With PBEsol, we obtain for KAg2AsO4 [I-42m] an atomic volume of 15.0 Å3/atom. When it is measured, the volume is 15.42 Å³/atom (293 K, diffraction). With PBE, we obtain for KZnP [P63/mmc] ((0001) biaxial strain, ε = +2%) an atomic volume of 25.5 Å3/atom. Experimentally, unstrained KZnP (P63/mmc) has a volume of 24.48 Å³/atom (diffraction). Calculations on GeAs2S2Te2 [Imm2] with PET-OMat-S (machine-learned potential) yield an atomic volume of 25.5 Å3/atom. With PET-OMAD-S+D3(BJ) (machine-learned potential), we obtain for InGa2Sb3 [I-4m2] ((100) biaxial strain, ε = +1.2%) an atomic volume of 29.8 Å3/atom. With PBEsol, we obtain for ThCr2Si2-type LaCo2P2 [I4/mmm] (no spin) an atomic volume of 15.5 Å3/atom. Calculations on CrBr2 [P-3m1] with PBE+D3(BJ) yield an atomic volume of 24.7 Å3/atom. With PET-MAD-S 1.6+D3(BJ) (machine-learned potential), we obtain for γ-indium(II) selenide an atomic volume of 29.2 Å3/atom. Calculations on Zr5SiN8 [F-43m] with PET-OMAD-S (machine-learned potential) yield an atomic volume of 12.5 Å3/atom. Calculations on MgZn5O6 [Cm] (-2% uniaxial strain along [100]) with MACE-MPA-0 (machine-learned potential) yield an atomic volume of 12.3 Å3/atom. With PBEsol, we obtain for orthorhombic zinc silicon nitride [Pna21] (under uniaxial strain of +1.5% in the [100] direction) an atomic volume of 10.4 Å3/atom. With PBEsol, we obtain for Fe9PtNi2 [P4/mmm] (pressurized to 15 GPa) an atomic volume of 10.8 Å3/atom. With PBEsol, we obtain for Nb2W3 [Fmmm] (-1.5% biaxial strain in the (001) plane) an atomic volume of 16.0 Å3/atom.